First-principles data

| Compound | Symmetry | System | experiment | Functional | Remark | Formation energy per atom [eV per atom] |
|---|---|---|---|---|---|---|
| α-SnS | Pnma | sheet, 1 layer | - | LDA | doubtful: it includes the strain energy of another functional's geometry | -0.42 |
| GaAlP2 | P3m1 | - | - | LDA | - | -0.50 |
| SnSi2Ge3 | Pmn21 | - | - | PBE | - | 0.05 |
| CdMg3S3Se | R3m | - | - | PET-OMAD-S (machine-learned potential) | - | -1.17 |
| Hg3ZnCdSeTe4 | Cm | - | - | PBE | - | -0.29 |
| Ge4S2SeTe | Pm | - | - | rVV10 | - | -0.27 |
| Hg2Zn2Se2TeS | R3m | - | - | PBEsol+D3(BJ) | - | -0.31 |
| GaAl7Te3Se3S2 | Pm | - | - | PBE+D3(BJ) | - | -0.54 |
| titania (TiO2) | P63/mmc | - | TiO2 (phase not stated): formation enthalpy = -938.7 kJ/mol (298 K) | MACE-MPA-0 (machine-learned potential) | - | -3.16 |
| NbWHf2O8 | Pm | - | - | r2SCAN | doubtful | -2.97 |
| ordered W0.5Mo0.5Te2 | Pmn21 | - | - | optB86b-vdW | doubtful: it includes the strain energy of another functional's geometry | -0.15 |
| RhPt2 | P-3m1 | - | - | PBE | - | 0.00 |
| Nb2Ta2HfC5 | Imm2 | - | - | LAK | doubtful: it includes the strain energy of another functional's geometry | -0.75 |
| Re2YSiC | Cmcm | - | - | TPSS | doubtful: it includes the strain energy of another functional's geometry | -0.48 |
| 3R-niobium diselenide | - | - | - | rev-vdW-DF2 | - | -0.85 |
| Ru6LaDyBC3 | P-6m2 | - | - | r²SCAN+D3(BJ)-ATM | doubtful: the cell isn't fully relaxed | -0.09 |
| BiSbSe3 | R3m | freestanding sheet, 1L nanosheet | - | r²SCAN+D3(BJ) | - | -0.30 |
| tantalum(IV) sulfide (TaS2) | R-3m | - | TaS2 (P63/mmc): formation enthalpy = -354 kJ/mol (powder, Kubaschewski's thermochemical tables) | MACE-MPA-0 (machine-learned potential) | doubtful: it includes the strain energy of another functional's geometry | -1.02 |
| CsSnICl2 | P4/mmm | - | - | revTPSS | doubtful: it includes the strain energy of another functional's geometry | -1.33 |
| Mo2WTaS8 | Cm | freestanding sheet, 1L nanosheet | - | r²SCAN+D3(BJ) | - | -1.00 |
| Nb2TaSi6 | C222 | - | - | PET-OMat-S (machine-learned potential) | - | -0.52 |
| SnSO | Pna21 | - | - | MACE-MPA-0+D3(BJ) (machine-learned potential) | doubtful: it relaxed to a cell whose proportions differ from the given one's by over 8% | -0.97 |
| ordered PdGe0.5Si0.5 | Pmc21 | - | - | PBEsol | - | -0.55 |
| Sn2Hf2S3Te5 | Pm | - | - | SevenNet-0 (machine-learned potential) | doubtful: it includes the strain energy of another functional's geometry | -0.67 |
| Ag5GaTa2 | P-4m2 | - | - | LDA | doubtful: it includes the strain energy of another functional's geometry | 0.33 |
| GeSiCSn | P3m1 | - | - | r2SCAN | doubtful: it includes the strain energy of another functional's geometry | 0.37 |
| SnHfZr2Te8 | P2/m | - | - | PBE+D3(BJ) | - | -0.64 |
| ordered Ta0.5Nb0.5S2 | Cm | freestanding sheet, 1L nanosheet | - | PET-MAD-S 1.6 (machine-learned potential) | doubtful: it includes the strain energy of another functional's geometry | -1.20 |
| chalcopyrite cadmium germanium phosphide | - | - | formation enthalpy = -97.2 kJ/mol | r2SCAN | - | -0.16 |
| GeC2O6 | C222 | - | - | PBE | - | -0.89 |
| δ-titanium dihydride | - | - | formation enthalpy = -144 kJ/mol (cubic, 298 K) | PW91 | doubtful: it includes the strain energy of another functional's geometry | -0.51 |
| arsenopyrite (iron sulfarsenide) | - | - | - | PBE | doubtful: it includes the strain energy of another functional's geometry | -0.43 |